Computed values

Within r²SCAN, InGa₂ (I4/mmm, No. 139) is found to have a volume of 21 Å³ per atom.

Within PET-OMat-S (machine-learned potential), TaIr (Pnma) is found to have a volume of 16 Å³ per atom. In the lab, TaIr (Pmma) shows a volume of 15.47 Å³/atom (diffraction).

SnNi₃S₄ (P-43m, No. 215) was studied in GAM, where its volume equals 19 Å³ per atom.

Within r²SCAN, W₂Co₃Ag₃ (Amm2, No. 38) is found to have a volume of 14 Å³ per atom.

Mg₅ZnS₂Te₄ (P3m1, No. 156) was studied in GGA-PBEsol (remark: doubtful), where its volume equals 29 Å³ per atom.

BaCuZn2 (Cmcm) was studied in rSCAN, where its volume equals 23 Å³ per atom.

Ca₄AgO₅ (I4/m, No. 87) was studied in MACE-MPA-0 (machine-learned potential), where its volume equals 14 Å³ per atom.

Within MACE-MPA-0 (machine-learned potential), Sr2AuSn (Amm2) (remark: doubtful: it relaxed to a cell whose proportions differ from the given one's by over 8%) is found to have a volume of 33 Å³ per atom.

Within PET-MAD-S 1.6+D3(BJ) (machine-learned potential), arsenic trisulfide (P2₁/m, No. 11) is found to have a volume of 22 Å³ per atom. Experiment gives As2S3 (P21/c) a volume of 23.14 Å³/atom (diffraction).

Within CHGNet 0.3.0 (machine-learned potential), Nb₃Mo₁₃ (Amm2, No. 38) (-0.8% biaxial strain in the (001) plane) is found to have a volume of 16 Å³ per atom.

Within HSE06, Li₂SrNb₂O₇ (I4/mmm, No. 139) is found to have a volume of 12 Å³ per atom. When it is measured, the volume is 11.76 Å³/atom (diffraction).

Within GGA-PBEsol, TiSb₃P (Pm, No. 6) (+2% uniaxial strain along [010]) is found to have a volume of 24 Å³ per atom.